Task: estimate the HSE12s result for Y3MgN [Pmmm, No. 47].
Answer: lowest zone-center optical phonon frequency (negative if imaginary) 94.83 cm^-1

Q: What does PET-OMAD-S (machine-learned potential) give for Al2Ga3InN6 [P-4m2, No. 115]?
A: The G_Hill is 88.43 GPa, the Hill Young's modulus E_H is 227.1 GPa, the elastic tensor component C11 is 325.1 GPa, the elastic tensor component C12 is 61.03 GPa, the elastic tensor component C13 is 141.3 GPa and the elastic tensor component C33 is 241.6 GPa.

Q: What does evGW0@r2SCAN give for Ga2Tl2S3Te [P3m1, No. 156] (external pressure of 2 GPa)?
A: The theoretical minimum vertical band gap is 0.707 eV.

Task: estimate the vdW-DF-C09 result for Zn3Hg2SSe4 [R3m, No. 160] (ε_biax = +2.4% in the (11-20) plane).
Answer: E(ε) − E(0) 7.664 meV atom⁻¹ and average in-plane stress (σ_xx + σ_yy)/2 (tensile > 0) 2.176 GPa

Task: estimate the hybrid DFT (HSE06) result for Be2MgSeS2 [Cc, No. 9] (under uniaxial strain of -1.2% in the [001] direction).
Answer: V/N 17.6 Å³/atom

Q: What does DFT (r2SCAN) give for CaLiP [P-6m2, No. 187] (remark: doubtful: two programs disagree under PBEsol)?
A: The directionally averaged lattice thermal conductivity κ_L at room temperature is 4.097 W/(m·K), the κ_L (⊥ c, 300 K) is 3.292 W/(m·K), the lattice thermal conductivity in the c direction at room temperature is 5.707 W/(m·K) and the κ_l,avg (300 K, no isotope scattering) is 4.148 W/(m·K).

Task: estimate the WC result for lead monotelluride [P6_3/mmc, No. 194].
Answer: theoretical bandgap energy 0.98 eV
Measurements on PbTe (rock salt, Fm-3m) find a band gap of 0.19 eV (4 K, earlier experiment).

Task: estimate the DFT (r2SCAN) result for tantalum disilicide [Fddd, No. 70].
Answer: a-axis length 4.768 Å, b 8.505 Å, length of lattice vector c 8.612 Å, theoretical density 9.020 g/cm3, ⟨d_NN⟩ 2.533 Å and average distance from Ta to its 10 nearest neighbors 2.719 Å
In the lab, TaSi2 (P6222) shows a density of 9.1 g/cm³ (ceramic, 298 K).